Compound; Space group; Theory; Remark; Result; measured
LiLa2AsO6; R-3; an optimally tuned hybrid (PBE-based, with a spin-orbit correction); -; calculated lowest direct band gap minus fundamental band gap from the optimally tuned hybrid 0.22 eV; -
cesium thallium aluminum fluoride (Cs2Tl2Al3F13); P4/mmm; r²SCAN; -; volume 15.3 Å^3/atom; -
TcF4; Fdd2; a study of an altermagnet's splitting in HSE06 (with r²SCAN's k-mesh correction); from a coarse k-mesh; average altermagnetic spin splitting (HSE06) 0.037 eV; -
indium tantalum sulfide (InTaS2); P-6m2; r²SCAN+rVV10; -; enthalpy of formation -1.02 eV/atom; -
Ba4Ir4CdTl intermetallic; Pmmm; r²SCAN; -; "mass density 10.07 g/cc; cohesive energy (E_coh) 4.20 eV/atom; density of states at the Fermi level 0.51 per eV per atom"; -
tin niobium sulfide (SnNb3S6); P-6m2; r²SCAN; -; volume 20.6 Å^3/atom; -
Co2SiO4 (cobalt orthosilicate); Fd-3m; r²SCAN+rVV10; -; "mass density 5.32 g/cc; cohesive energy (E_coh) 5.67 eV/atom"; density = 5.173 g/cm³ (γ (spinel), 296 K, X-ray diffraction)
NiFeO(AsO4); P-1; r²SCAN+U; -; calculated Eg (direct) 2.00 eV; -
FeGaF6; Fm-3m; r²SCAN; -; "mass density 3.60 g/cc; energy relative to competing phases 31 meV atom⁻¹; cohesive energy (E_coh) 4.33 eV/atom"; -
Au4Al intermetallic; I4/m; PBE; -; volume 17.4 Å^3/atom; Au4Al (P213): volume = 16.59 Å³/atom (diffraction)
Rb2CrSnCl6; I4/m; r²SCANh; -; "Eg (r2SCANh) 1.89 eV; minimum direct gap minus fundamental gap from r2SCANh 0.03 eV"; -
BaLuCuSe3; Cmcm; r²SCAN; -; "energy to release solid Se 1.16 eV per Se atom; mass fraction released as Se in the first step 6.4 %"; -